Computed values

Fe (Fm-3m) | DFT (PBEsol) (remark: doubtful) | mean atomic volume 9.8 Å³ per atom; vs measured: Fe (Im-3m): volume 11.77 Å³/atom (300 K, diffraction)
PbGe3Se4 (Pm), +3% biaxial strain in the (001) plane | B3LYP | theoretical E$_{gap}$ 1.99 eV
CaLa$_{2}$TiO$_{6}$ (P2$_{1}$/c, no. 14), -0.75% uniaxial strain parallel to [010] | DFT (PBEsol) (remark: doubtful) | m$_{h}$* (harmonic average over directions) 3.323 m_0
MoReS$_{2}$Te$_{2}$ (P$\bar{6}$m2, no. 187), pressure: 4.5 GPa | PBE+D3(BJ) | lattice constant a 3.322 Å | lattice constant c 12.16 Å | D$_{calc}$ 8.596 g cm⁻³ | mean nearest-neighbor separation 2.536 Å | shortest S nearest-neighbour distance 2.391 Å | largest S–ligand distance in the first coordination shell 2.391 Å
zinc-blende CdS (F-43m), at 1 GPa | DFT (PBEsol) | lattice constant a 5.803 Å | D$_{calc}$ 4.911 g cm⁻³ | mean nearest-neighbor separation 2.513 Å | shortest S nearest-neighbour distance 2.513 Å | largest S–ligand distance in the first coordination shell 2.513 Å | relative change in volume ΔV/V$_{0}$ -1.617 %; vs measured: CdS (F-43m) at ambient pressure: a = 5.832 Å (X-ray diffraction); CdS (sphalerite, F-43m) at ambient pressure: density 4.826 g/cm³
Ag2CuSn (P21/m), +1.2% biaxial strain in the (001) plane | DFT (PBE) (remark: doubtful: the k-mesh, or the interpolation on it, may be too coarse) | density of electronic states g(E) within roughly 0.2 eV on either side of the Fermi level 0.265 states/eV per atom
trigonal S1 Se1 Te1 Zn3 (P3m1), +1.5% biaxial strain parallel to (0001), zero out-of-plane strain | HSE06@PBE | theoretical E$_{gap}$ 1.08 eV
lithium bismuthate (R$\bar{3}$c, no. 167) | DFT (r2SCAN) | theoretical E$_{gap}$ 0.83 eV; vs measured: LiBiO3 (Pccn): optical gap 1.63 eV (diffuse reflectance)
Sn3PbO4, sheet, -1.6% uniaxial strain in its plane, at right angles to a shortest lattice vector | DFT (PBEsol) (remark: doubtful) | E$_{vac}$ − E$_{VBM}$ 5.49 eV
ordered W$_{0.5}$Mo$_{0.5}$PCl (No. 187) | PBE+D3(BJ) | enthalpy of formation -0.05 eV per atom
Sn$_{2}$SSe$_{3}$ (P$\bar{3}$m1, no. 164), +3% biaxial strain parallel to (0001), zero out-of-plane strain | MACE-MPA-0+D3(BJ) (machine-learned potential) | energy difference ΔE with respect to the unstrained lattice 17.05 meV/atom | mean in-plane stress σ$_{∥}$ (positive = tensile) 3.404 GPa
rutile tin dioxide, biaxially strained by +1.2% in the (001) plane | rigid-ion Morse (force field) | energy difference ΔE with respect to the unstrained lattice 4.288 meV/atom | mean in-plane stress σ$_{∥}$ (positive = tensile) 4.698 GPa
sodium hydride (Fm$\bar{3}$m, no. 225), biaxially strained by +1% in the (001) plane | PET-OMat-S (machine-learned potential) | mean atomic volume 14.3 Å³ per atom; vs measured: unstrained NaH (Fm-3m): volume 14.53 Å³/atom (diffraction)
potassium iodide (Fm$\bar{3}$m, no. 225) | DFT-LDA | theoretical min. direct gap 3.889 eV; vs measured: band gap 6.2 eV (B1 (NaCl-type))
L12 Pd3Pt (Pm-3m) | DFT (PBE) | mean atomic volume 15.3 Å³ per atom
PtNiSi$_{2}$ (Pm, no. 6) | MACE-MPA-0 (machine-learned potential) | enthalpy of formation -0.59 eV per atom